At the PBE level, monoclinic Sb4GaVO10 (Cm, no. 8) (-0.8% equibiaxial strain in (001)) shows a volume of 15.2 Å3/atom.
According to rigid-ion Morse (force field), tetragonal TiZnNd2O6 (P4/mmm, no. 123) (pressurized to 10 GPa) has a volume of 11.6 Å3/atom.
According to PET-OMat-S (machine-learned potential), tetragonal Al7Cu3Co2Ru2 (P4mm, no. 99) (pressurized to 3 GPa) has a volume of 12.7 Å3/atom.
According to PET-OMat-S (machine-learned potential), monoclinic Sn2ZnNa6 (C2/m, no. 12) (-0.8% equibiaxial strain in (010)) has a volume of 28.6 Å3/atom. As measured, unstrained Sn2ZnNa6 (C2/m) has a volume of 28.26 Å³/atom (293 K, diffraction).
At the PBEsol level, cubic VTiBe4 (F-43m, no. 216) (+1.6% equibiaxial strain in (110)) shows a volume of 10.5 Å3/atom.
According to PBEsol, inverse perovskite PbCa3O (pressurized to 2 GPa) has a volume of 21.5 Å3/atom. When PbCa3O (Pm-3m) at ambient pressure is measured, the volume is 22.77 Å³/atom (diffraction).
At the PET-OMat-S (machine-learned potential) level, trigonal Si2CGe (P3m1, no. 156) (+1.6% equibiaxial strain in (11-20)) shows a volume of 15.5 Å3/atom.
At the GFN1-xTB (tight binding) level, rock-salt InN (Fm-3m) (-0.75% uniaxial strain along [001]) shows a volume of 14.3 Å3/atom. Experiment gives unstrained InN (P63mc) a volume of 15.39 Å³/atom (diffraction).
According to vdW-DF-C09, hexagonal CoSe (P63/mmc, no. 194) has a volume of 14.6 Å3/atom. In experiments on it, the volume is 15.12 Å³/atom (diffraction).
At the PET-OMat-S (machine-learned potential) level, monoclinic GaAsP2Se6 (P21, no. 4) shows a volume of 27.7 Å3/atom.
At the MACE-MPA-0+D3(BJ) (machine-learned potential) level, tetragonal BiOBr (P4/nmm) (+1.5% uniaxial strain along [100]) shows a volume of 20.7 Å3/atom. Experimentally, unstrained BiOBr (P4/nmm) has a volume of 20.64 Å³/atom (diffraction).
According to MACE-MPA-0 (machine-learned potential), YAl2N3 (P-3m1) has a volume of 10.5 Å3/atom.